Calculated properties

According to r2SCAN meta-GGA, MgLaCu2Ga2 in C2/m has a N(E) within ~0.4 eV of E_F of 0.532 states/eV per atom.
According to HSE06 hybrid DFT, a neutral silicon-on-rhodium antisite defect (Si_Rh) in Rh2PdSi2 in P4/mbm (30 atoms per supercell) has a N(E) within ~0.4 eV of E_F of 0.229 states/eV per atom.
At the HSE06 hybrid DFT level, the (110) surface plane of Fe5Co4Pd in P4/m (thickness t = 9.0 Å) shows a magnetization M of 2.40 μ_B/atom.
At the r2SCAN meta-GGA level, Ba2InO4 in I4/mmm shows a formation enthalpy of -2.31 eV per atom.
According to DFT (PBEsol), ScPd2AgGa2 in P-3m1 has a cell volume per atom of 16.0 Å³/atom.
When Na2WO4 (Fd-3m) is measured, the volume is 13.59 Å³/atom (298 K, diffraction). According to DFT (PBEsol), Na2WO4 in R-3 has a cell volume per atom of 18.5 Å³/atom.
According to PET-OMat-S (machine-learned potential), the (100) surface of VNbO4 in P-421m (9.4 Å film) has a surface formation energy of 0.90 J m-2.
At the r2SCAN+rVV10 level, a 2D form of Bi2Sb4S4Te5 in Cm (1L) shows a formation enthalpy of -0.20 eV per atom.
At the PET-OMat-S (machine-learned potential) level, Nb3W6Ta2Mo in Immm shows a shear sound speed (polycrystalline) of 2.286 km/s and a Debye temperature from elastic wave velocities of 298.4 K.
According to r2SCAN meta-GGA, the (100) surface plane of CrP2 in C2/m (thickness t = 14.1 Å) has an E_vac − E_F of 4.67 eV.
At the HSE06 hybrid DFT level, CuPAsN in C2 shows a calculated VBM–CBM gap of 0.00 eV.
At the DFT (PBEsol) level, Zr substituting for Hf in Hf2NiAl3 in P63/mmc (1 in 12) shows a N(E) within ~0.4 eV of E_F of 0.835 states/eV per atom.
As measured, PdCoO2 (R-3m) has a work function of 7.8 eV (single crystal, (0001) face, scanning tunnelling microscopy). According to DFT (PBEsol), the (11-20) surface of delafossite PdCoO2 in R-3m (8.4 Å film) has an E_vac − E_F of 4.57 eV.
According to MS0, inverse Heusler Fe2CoSi in F-43m has a N(E) within ~0.4 eV of E_F of 0.332 states/eV per atom, a spin polarisation in the vicinity of the Fermi level of 77.60 % and a largest on-site spin moment of 2.672 μ_B.
In experiments on undoped AgAlS2 (I-42d), the band gap is 3.19 eV (single crystal, 300 K, thermoreflectance). At the GW (G0W0@r2SCAN) level, bismuth incorporated on the silver sublattice (Bi_Ag) in AgAlS2 in P3m1 (on 1 of 9 sublattice sites) (remark: doubtful) shows a calculated largest energy gap near the Fermi level of 0.734 eV.
According to SCAN+rVV10, the (100) surface plane of CsCNSe in Pnma (thickness t = 8.1 Å) has a conduction band minimum below the vacuum level of 1.27 eV.